DFT results

When Sn2Ge3Se3Te2 (R3m) (+1.2% uniaxial strain along [010]) is calculated with PET-OMAD-S (machine-learned potential), the average volume per atom is 25.4 Å3/atom.
When Li6CSe (#187) is calculated with r2SCAN, the unit-cell edge length a is 4.056 Å, the unit-cell edge length c is 7.362 Å, the crystal density is 2.099 g/cm3, the mean nearest-neighbour distance is 2.171 Å, the min. C–1NN distance is 2.058 Å and the distance from carbon to the furthest atom in its first coordination sphere is 2.058 Å.
We ran PBE+D3(BJ) on GaSb3Se2Te4 (#6) and found that its mean distance d_avg of the 6 nearest atoms from the Ga site is 2.852 Å.
When Pb4Li9 (#194) is calculated with MACE-MPA-0 (machine-learned potential), the bulk modulus B_0 is 24 GPa.
We ran PBEsol on β-AlPt and found that its electronic density of states near the Fermi level (within about 0.2 eV) is 0.335 states/eV per atom.
We ran PBE on orthorhombic molybdenum hemicarbide (under biaxial strain of +2% in the (001) plane) and found that its distance from molybdenum to the furthest atom in its first coordination sphere is 2.150 Å and its strain along the (001) plane normal is -1.566 %.
When SnZr2Sr3O9 (#123) (P = 4 GPa) is calculated with HSE06@PBE, the calculated bandgap energy is 4.87 eV.
When MgSc2C2 (P-6m2) (-1% biaxial strain in the (0001) plane) is calculated with revTPSS, the average volume per atom is 15.5 Å3/atom.
When Ga5AlP3As3 (Pmm2) (+2% uniaxial strain along [001]) is calculated with PBEsol, the average volume per atom is 21.6 Å3/atom.
We ran PBE on NiPtZr2Si4 (#6) (under biaxial strain of +2% in the (001) plane) and found that its electronic density of states near the Fermi level (within about 0.2 eV) is 0.326 states/eV per atom, its strain energy per atom is 8.128 meV per atom and its avg. in-plane stress (+ = tension) is 4.146 GPa.
We ran PBE on PbSi2CGe2 (P3m1) and found that its formation enthalpy is 0.28 eV/atom.
When Ti2BiLiO6 (#25) is calculated with PBEsol (remark: doubtful: it includes the strain energy of another functional's geometry), the formation enthalpy is -2.49 eV/atom.
We ran SevenNet-0 (machine-learned potential) on Sn2TiSiO8 (#156) and found that its average volume per atom is 24.9 Å3/atom.
When SnHfS4 (#156) (+1.5% [1-100]/[11-20] shear strain) is calculated with HSE06@PBE, the calculated minimum vertical band gap is 2.663 eV.
When Sn3Pb2BaO9 (#123) is calculated with optB88-vdW (remark: doubtful: the gap is so narrow that the bands may be inverted), the harmonic average of the effective mass of holes over crystal directions is 1.716 mₑ.
When tetragonal strontium magnesium molybdenum oxide (under uniaxial strain of -2.4% in the [100] direction) is calculated with PBEsol, the unit-cell edge length c is 8.011 Å, the crystal density is 5.410 g/cm3, the mean nearest-neighbour distance is 2.051 Å, the min. Mo–1NN distance is 1.901 Å, the distance from molybdenum to the furthest atom in its first coordination sphere is 1.926 Å and the average transverse strain is 0.613 %. In experiments on unstrained Sr2MgMoO6 (I4/m), a = 5.571, c = 7.923 Å (298 K, neutron powder diffraction).
When Al2Co (#164) (P = 8 GPa) is calculated with PBEsol, the calculated bandgap energy is 0.00 eV.
We ran rev-vdW-DF2 on PdReS4 (P2/m) (on the lattice of PtReS4) and found that its mean nearest-neighbour distance is 2.390 Å and its mean distance d_avg of the 6 nearest atoms from the Pd site is 2.435 Å.
When W3MoS8 (P-6m2) (-4.5% biaxial strain in the (0001) plane, other dimensions held) is calculated with PBE+D3(BJ), the mean nearest-neighbour distance is 2.378 Å, the min. Mo–1NN distance is 2.370 Å and the distance from molybdenum to the furthest atom in its first coordination sphere is 2.370 Å.
When HgZn2SeTe2 (#156) is calculated with WC, the calculated bandgap energy is 0.00 eV.
When MnZnAl4Te8 (C2) (+1% biaxial strain in the (001) plane) is calculated with PW91, the largest atomic spin magnetic moment is 4.538 Bohr magnetons.
We ran PBEsol on AgCsO (#139) (initial space group I4/m) and found that its crystal density is 5.404 g/cm3, its mean nearest-neighbour distance is 2.338 Å, its unit-cell edge length a is 10.13 Å, its unit-cell edge length c is 6.145 Å and its minimum nearest-neighbour distance for Ag is 2.035 Å. In the lab, it shows a = 10.243, c = 6.168 Å (diffraction). In the lab, AgCsO (KAgO type, I-4) shows a density of 5.1 g/cm³ (directly measured density).
When ordered Zn0.25Hg0.75Se0.125S0.125Te0.75 (#160) is calculated with PBEsol, the formation enthalpy is -0.21 eV/atom.
When a nanosheet of Ce2TeI2 (at the lattice parameters of La2TeI2) is calculated with LDA, the net spin moment is 0.42 μB/atom.